Calculated properties

Pt2HfS6, free-standing 2D crystal / DFT (PBE) / lattice constant a 6.102 Å / mean distance to the nearest neighbour 2.431 Å / height between the outermost atoms 2.776 Å / mean distance from Pt to its 6 nearest neighbours 2.415 Å
GeSi4C4Sn (Cm), B substitutional on C (site 1 of 4), sublattice concentration 1/12 / DFT (PBE) / lattice constant a 5.753 Å / lattice constant b 3.322 Å / lattice constant c 14.30 Å / mean distance from the doped site to its 4 nearest neighbours 2.010 Å / change in volume per atom 1.412 %
ferroelectric LiNbO3 (R3c), Na substituting for Li, 1 in 8 / DFT (PBE) / lattice constant a 5.242 Å / lattice constant c 14.00 Å / mean distance from the doped site to its 6 nearest neighbours 2.331 Å / change in volume per atom 2.144 %
alpha-Bi2Pd (C2/m) / DFT (PBE) / lattice constant a 12.89 Å / lattice constant b 4.332 Å / lattice constant c 5.755 Å / density 11.13 g/cm³ / mean distance to the nearest neighbour 2.882 Å / β of the conventional cell 103.3 ° [observed: a = 12.75, b = 4.29, c = 5.67 Å (single crystal, single-crystal X-ray films, on the paper's own axes), density 11.65 g/cm³ (α, X-ray density)]